Simulation summary

[DFT-PBEsol] AlBAs2 [R3m], +1.6% biaxial strain in the (0001) plane: lattice constant a = 3.737 Å, lattice constant c = 18.49 Å, density = 4.179 g/cm³, mean distance to the nearest neighbour = 2.193 Å, shortest distance from As to its first shell of neighbours = 2.074 Å, longest distance from As to its first shell of neighbours = 2.463 Å
[DFT-PBEsol] sulvanite-type Cu3Se4V: lattice constant a = 5.516 Å, density = 5.515 g/cm³, mean distance to the nearest neighbour = 2.360 Å [observed: a = 5.569 Å (powder)]
[DFT-PBEsol] Ti2RuCu [P4/mmm]: lattice constant a = 3.058 Å, lattice constant c = 6.007 Å, density = 7.698 g/cm³, mean distance to the nearest neighbour = 2.631 Å
[DFT-PBEsol] HfN4Nb2Ta [P-6m2]: lattice constant a = 2.987 Å, lattice constant c = 11.03 Å, density = 11.72 g/cm³, mean distance to the nearest neighbour = 2.193 Å
[DFT-PBEsol] AlNaSi [P4/nmm], +2% (001) biaxial strain: lattice constant a = 4.188 Å, lattice constant c = 7.214 Å, density = 2.049 g/cm³, mean distance to the nearest neighbour = 2.750 Å, shortest distance from Na to its first shell of neighbours = 3.097 Å, longest distance from Na to its first shell of neighbours = 3.563 Å [observed: unstrained AlNaSi (anti-PbFCl type, P4/nmm): a = 4.122, c = 7.363 Å (single crystal, single-crystal XRD)]
[DFT-PBEsol] antifluorite Li2S [Fm-3m], +2.4% (111) biaxial strain: lattice constant a = 5.727 Å, density = 1.626 g/cm³, mean distance to the nearest neighbour = 2.437 Å, shortest distance from S to its first shell of neighbours = 2.437 Å, longest distance from S to its first shell of neighbours = 2.494 Å, strain normal to the (111) plane = -1.024 % [observed: unstrained Li2S (Fm-3m): density 1.7 g/cm³; unstrained Li2S (fluorite, Fm-3m): a = 5.71 Å (X-ray diffraction)]
[DFT-PBEsol] ε-H2Zr, pressurized to 10 GPa: lattice constant a = 3.467 Å, lattice constant c = 4.179 Å, density = 6.162 g/cm³, mean distance to the nearest neighbour = 2.024 Å, shortest distance from Zr to its first shell of neighbours = 2.024 Å, longest distance from Zr to its first shell of neighbours = 2.024 Å [observed: H2Zr (I4/mmm) at ambient pressure: a = 3.506, c = 4.455 Å (diffraction), density 5.6 g/cm³ (298 K)]
[DFT-PBEsol] MgO2Zn [P-6m2], -3% (0001) biaxial strain: lattice constant a = 3.367 Å, lattice constant c = 4.410 Å, density = 4.666 g/cm³, mean distance to the nearest neighbour = 1.944 Å, shortest distance from Mg to its first shell of neighbours = 1.944 Å, longest distance from Mg to its first shell of neighbours = 2.205 Å
[DFT-PBEsol] hexagonal La2O3: lattice constant a = 3.910 Å, lattice constant c = 6.045 Å, density = 6.760 g/cm³, mean distance to the nearest neighbour = 2.421 Å, shortest distance from O to its first shell of neighbours = 2.351 Å, longest distance from O to its first shell of neighbours = 2.701 Å [observed: a = 3.935, c = 6.128 Å, density 6.51 g/cm³ (theoretical full density)]
[DFT-r2SCAN] NaReO4 [I41/a]: lattice constant a = 5.335 Å, lattice constant c = 11.58 Å, density = 5.506 g/cm³, mean distance to the nearest neighbour = 1.870 Å [observed: a = 5.37, c = 11.74 Å (H0_4 type), density 5.39 g/cm³]
[DFT-PBEsol] B6P [R-3m]: lattice constant a = 5.971 Å, lattice constant c = 11.79 Å, density = 2.622 g/cm³, mean distance to the nearest neighbour = 1.762 Å [observed: a = 5.992, c = 11.861 Å (rhombohedral, ceramic, hexagonal setting, powder X-ray diffraction), density 2.6 g/cm³ (crystal or theoretical maximum density)]
[DFT-PBEsol] zinc-blende AsB, pressurized to 2.5 GPa: lattice constant a = 4.753 Å, density = 5.302 g/cm³, mean distance to the nearest neighbour = 2.058 Å, shortest distance from As to its first shell of neighbours = 2.058 Å, longest distance from As to its first shell of neighbours = 2.058 Å, change in volume = -1.694 % [observed: AsB (F-43m) at ambient pressure: density 5.22 g/cm³; AsB (cubic, F-43m) at ambient pressure: a = 4.777 Å (298 K)]
[DFT-r2SCAN] AlCuPt2 [P4/mmm]: lattice constant a = 3.970 Å, lattice constant c = 3.494 Å, density = 14.50 g/cm³, mean distance to the nearest neighbour = 2.644 Å
[DFT-PBEsol] Ga2AlN3 [I-4m2], +0.5% biaxial strain in the (001) plane: lattice constant a = 3.172 Å, lattice constant c = 13.27 Å, density = 5.186 g/cm³, mean distance to the nearest neighbour = 1.924 Å, shortest distance from Al to its first shell of neighbours = 1.901 Å, longest distance from Al to its first shell of neighbours = 1.901 Å
[DFT-PBEsol] rock-salt OZn: lattice constant a = 4.274 Å, density = 6.923 g/cm³, mean distance to the nearest neighbour = 2.137 Å, shortest distance from Zn to another atom = 2.137 Å [observed: a = 4.28 Å (powder, energy-dispersive synchrotron X-ray diffraction), density 6.91 g/cm³ (rock salt)]
[DFT-PBEsol] CaMg2Sb2 [P-3m1], pressurized to 3 GPa: lattice constant a = 4.559 Å, lattice constant c = 7.271 Å, density = 4.215 g/cm³, mean distance to the nearest neighbour = 2.867 Å, shortest distance from Sb to its first shell of neighbours = 2.797 Å, longest distance from Sb to its first shell of neighbours = 3.150 Å [observed: CaMg2Sb2 (Al2CaSi2 type, P-3m1) at ambient pressure: density 3.95 g/cm³ (direct density measurement); CaMg2Sb2 (P-3m1) at ambient pressure: a = 4.66, c = 7.58 Å (diffraction)]
[DFT-PBEsol] Al2CaSi2 [P-3m1]: lattice constant a = 4.129 Å, lattice constant c = 6.976 Å, density = 2.422 g/cm³, mean distance to the nearest neighbour = 2.600 Å [observed: a = 4.13, c = 7.145 Å (single crystal, single-crystal X-ray diffraction)]
[DFT-PBEsol] zinc-blende GaSb [F-43m]: lattice constant a = 6.111 Å, density = 5.573 g/cm³, mean distance to the nearest neighbour = 2.646 Å, shortest distance from Ga to its first shell of neighbours = 2.646 Å, longest distance from Ga to its first shell of neighbours = 2.646 Å [observed: a = 6.096 Å (300 K), density 5.6137 g/cm³ (single crystal, 298 K)]
[DFT-PBEsol] ZrSiO4 [I41/amd]: lattice constant a = 6.618 Å, lattice constant c = 5.986 Å, density = 4.644 g/cm³, mean distance to the nearest neighbour = 1.715 Å, shortest distance from Si to its first shell of neighbours = 1.633 Å, longest distance from Si to its first shell of neighbours = 1.633 Å [observed: a = 6.616 Å (zircon, X-ray diffraction), density 4.6 g/cm³ (zircon, pycnometry)]
[DFT-PBEsol] Sc3AlN4 [I4/mmm]: lattice constant a = 4.410 Å, lattice constant c = 8.705 Å, density = 4.274 g/cm³, mean distance to the nearest neighbour = 2.147 Å
[DFT-PBEsol] delafossite AgInO2, pressurized to 5 GPa: lattice constant a = 3.229 Å, lattice constant c = 18.73 Å, density = 7.500 g/cm³, mean distance to the nearest neighbour = 2.068 Å, shortest distance from Ag to its first shell of neighbours = 2.038 Å, longest distance from Ag to its first shell of neighbours = 2.038 Å [observed: AgInO2 (3-layer polytype, R-3m) at ambient pressure: a = 3.276, c = 18.875 Å (powder X-ray diffraction)]
[DFT-PBEsol] fluorite-type PtGa2 [Fm-3m]: lattice constant a = 5.920 Å, density = 10.71 g/cm³, mean distance to the nearest neighbour = 2.564 Å, shortest distance from Pt to its first shell of neighbours = 2.564 Å, longest distance from Pt to its first shell of neighbours = 2.564 Å [observed: a = 5.923 Å (cubic)]
[DFT-PBEsol] NaCl-type IK: lattice constant a = 7.015 Å, density = 3.194 g/cm³, mean distance to the nearest neighbour = 3.507 Å, shortest distance from K to its first shell of neighbours = 3.507 Å, longest distance from K to its first shell of neighbours = 3.507 Å [observed: a = 7.05 Å (298 K), density 3.12 g/cm³ (cubic, 298 K)]
[DFT-PBEsol] inverse perovskite CInTi3: lattice constant a = 4.200 Å, density = 6.062 g/cm³, mean distance to the nearest neighbour = 2.274 Å [observed: a = 4.207 Å (perovskite, carbon content approximate)]
[DFT-PBEsol] L21 GaNi2Sc: lattice constant a = 5.961 Å, density = 7.278 g/cm³, mean distance to the nearest neighbour = 2.581 Å [observed: a = 6.025 Å (diffraction)]
[DFT-PBEsol] NiAs-type AuSn, +0.8% (11-20) biaxial strain: lattice constant a = 4.351 Å, lattice constant c = 5.579 Å, density = 11.57 g/cm³, mean distance to the nearest neighbour = 2.825 Å, shortest distance from Au to its first shell of neighbours = 2.789 Å, longest distance from Au to its first shell of neighbours = 2.867 Å [observed: unstrained AuSn (NiAs type, P63/mmc): a = 4.31, c = 5.5 Å (composition may deviate from nominal); unstrained AuSn (δ, P63/mmc): density 11700 kg/m³, or 11.7 g/cm³]
[DFT-PBEsol] InNaSe2 [R-3m], +2.4% (0001) biaxial strain: lattice constant a = 4.064 Å, lattice constant c = 20.48 Å, density = 5.028 g/cm³, mean distance to the nearest neighbour = 2.847 Å, shortest distance from In to its first shell of neighbours = 2.788 Å, longest distance from In to its first shell of neighbours = 2.788 Å [observed: unstrained InNaSe2 (R-3m): a = 3.972, c = 20.89 Å (diffraction)]
[DFT-PBEsol] C2HfNZr2 [P3m1]: lattice constant a = 3.264 Å, lattice constant c = 7.999 Å, density = 8.976 g/cm³, mean distance to the nearest neighbour = 2.285 Å
[DFT-PBEsol] LaO3Sc [P-6m2], pressurized to 1.5 GPa: lattice constant a = 5.910 Å, lattice constant c = 2.985 Å, density = 4.264 g/cm³, mean distance to the nearest neighbour = 2.199 Å, shortest distance from La to its first shell of neighbours = 2.386 Å, longest distance from La to its first shell of neighbours = 2.386 Å [observed: LaO3Sc (perovskite, Pnma) at ambient pressure: density 5.786 g/cm³ (from unit-cell volume)]
[DFT-PBEsol] CuAu-ordered InGaP2 [P-4m2], +2% biaxial strain in the (001) plane: lattice constant a = 4.071 Å, lattice constant c = 5.574 Å, density = 4.430 g/cm³, mean distance to the nearest neighbour = 2.435 Å, shortest distance from In to its first shell of neighbours = 2.536 Å, longest distance from In to its first shell of neighbours = 2.536 Å
[DFT-PBEsol] HfN3Zr2 [I4/mmm]: lattice constant a = 3.205 Å, lattice constant c = 13.61 Å, density = 9.575 g/cm³, mean distance to the nearest neighbour = 2.242 Å
[DFT-PBEsol] NaCl-type BrNa: lattice constant a = 5.916 Å, density = 3.301 g/cm³, mean distance to the nearest neighbour = 2.958 Å [observed: a = 5.973 Å (rock salt), density 3.2 g/cm³ (NaCl structure)]